First-principles data

compound  space group  functional  result  observed
Tl3TaSe2S2  Fmm2  r²SCAN shifted to the HSE06 gap + SOC  refractive index at 589 nm for light polarized along a 3.09; nb(589 nm) 3.08; RI at 589 nm (along c) 3.11  -
InGaSeS  P-3m1  r²SCAN+rVV10 shifted to the HSE06 gap  ordinary refractive index at 589 nm 2.81; RI at 589 nm (along c) 2.93  -
Cs2TlSbO4  I-4  r²SCAN+rVV10 shifted to the HSE06 gap  ordinary refractive index at 589 nm 1.99; RI at 589 nm (along c) 1.94  -
gehlenite C2AS  -  r²SCAN shifted to the HSE06 gap  ordinary refractive index at 589 nm 1.68; RI at 589 nm (along c) 1.67  refractive index = 1.669 (gehlenite, single crystal, at 589 nm, in the basal plane, synthetic), refractive index = 1.658 (gehlenite, single crystal, at 589 nm, along c, 298 K)
PaSeCl2  P21/m  r²SCAN+rVV10 shifted to the HSE06 gap  refractive index n at 35° from [100] (λ = 589 nm) 2.00; refractive index at 589 nm for light polarized at 4° to b 2.15; index of refraction at 589 nm for light polarized 37° from the c-axis 2.16  -
strontium titanate (SrTiO3)  R-3  r²SCAN shifted to the HSE06 gap  ordinary refractive index at 589 nm 2.10; RI at 589 nm (along c) 2.01  SrTiO3 (cubic, Pm-3m): refractive index = 2.409 (at 589 nm, synthetic), refractive index = 2.41 (mean index)
C14H12N2O3S  P-1  r²SCAN+rVV10 shifted to the HSE06 gap  refractive index n at 35° from [100] (λ = 589 nm) 1.78; refractive index at 589 nm for light polarized at 36° to b 1.86; index of refraction at 589 nm for light polarized 41° from the c-axis 1.99  -
BaSr2PbO5  Immm  r²SCAN shifted to the HSE06 gap  refractive index at 589 nm for light polarized along a 2.04; nb(589 nm) 2.01; RI at 589 nm (along c) 2.04  -
SrCu2S2  I41/amd  r²SCAN shifted to the HSE06 gap  ordinary refractive index at 589 nm 2.44; RI at 589 nm (along c) 2.43  -
BaAg2Te2  Pnma  r²SCAN+rVV10 shifted to the HSE06 gap  refractive index at 589 nm for light polarized along a 3.54; nb(589 nm) 3.22; RI at 589 nm (along c) 3.83  -
Be2BrCl3  Cm  r²SCAN+rVV10 shifted to the HSE06 gap  refractive index n at 21° from [100] (λ = 589 nm) 1.69; index of refraction at 589 nm for light polarized 49° from the c-axis 1.71; nb(589 nm) 1.75  -
titanium niobium oxide (TiNb2O7)  Cm  r²SCAN shifted to the HSE06 gap  refractive index n at 15° from [100] (λ = 589 nm) 2.26; index of refraction at 589 nm for light polarized 45° from the c-axis 2.28; nb(589 nm) 2.32  TiNb2O7 (alloy, C2/m): refractive index = 2.37 (at 589 nm, spectroscopic ellipsometry)
ZnP  Pbca  r²SCAN shifted to the HSE06 gap  refractive index at 589 nm for light polarized along a 4.42; nb(589 nm) 3.98; RI at 589 nm (along c) 4.12  -
YScSe3  Pnma  r²SCAN shifted to the HSE06 gap  refractive index at 589 nm for light polarized along a 3.20; nb(589 nm) 3.10; RI at 589 nm (along c) 3.08  -
CsAg2F7  C2/c  r²SCAN shifted to the HSE06 gap  refractive index n for 589 nm light polarised almost normal to the a–b plane 1.61; nb(589 nm) 1.87; refractive index n at 5° from [100] (λ = 589 nm) 1.89  -
C8N4S3  P21/c  r²SCAN+rVV10 shifted to the HSE06 gap  index of refraction at 589 nm for light polarized 56° from the c-axis 1.73; refractive index n at 22° from [100] (λ = 589 nm) 2.41; nb(589 nm) 2.42  -